{"compound": "YSc2InN4", "space_group": "Pmmm", "method": "PBEsol", "shear modulus (Hill average) [GPa]": 117.8, "Young's modulus (Hill average) [GPa]": 293.2, "Poisson's ratio (Hill average)": 0.244, "longitudinal speed of sound in a polycrystal [km/s]": 7.698, "transverse speed of sound in a polycrystal [km/s]": 4.478}
{"compound": "Cd2Zn3S2Se3", "space_group": "R3m", "method": "r2SCAN", "lattice constant a [Å]": 4.050, "lattice constant c [Å]": 50.15, "density [g/cm³]": 5.050, "mean distance to the nearest neighbour [Å]": 2.442}
{"compound": "Zr3In", "space_group": "P63/mmc", "method": "LDA", "volume [Å³ per atom]": 21, "observed": "Zr3In (Pm-3m): volume 22.18 Å³/atom (diffraction)"}
{"compound": "Ca2Hg2SiGe", "space_group": "P-6m2", "method": "PET-OMAD-S (machine-learned potential)", "shear modulus (Hill average) [GPa]": 31.82, "Young's modulus (Hill average) [GPa]": 79.05, "elastic constant C11 [GPa]": 132.9, "elastic constant C12 [GPa]": 45.71, "elastic constant C13 [GPa]": 29.68, "elastic constant C33 [GPa]": 48.33}
{"compound": "Si3GeTe4I4", "space_group": "P1", "system": "under biaxial strain of -1.5% in the (010) plane", "method": "PET-OMat-S+D3(BJ) (machine-learned potential)", "lowest optical phonon at the zone centre (negative if imaginary) [cm⁻¹]": 33.54}
{"compound": "indium monoantimonide", "space_group": "Cmcm", "system": "under biaxial strain of +2.4% in the (010) plane", "method": "r2SCAN-L", "volume [Å³ per atom]": 30, "observed": "unstrained InSb (F-43m): volume 33.85 Å³/atom (diffraction)"}
{"compound": "Y2Sc3In2N7", "space_group": "R3m", "system": "under biaxial strain of -4.5% in the (0001) plane", "method": "PET-OMat-S (machine-learned potential)", "remark": "without LO-TO splitting", "highest zone-center phonon [cm⁻¹]": 644}
{"compound": "chalcopyrite CuBS2", "method": "GLLB-SC", "calculated band gap [eV]": 3.1, "observed": "band gap 3.61 eV (powder, UV-Vis diffuse reflectance)"}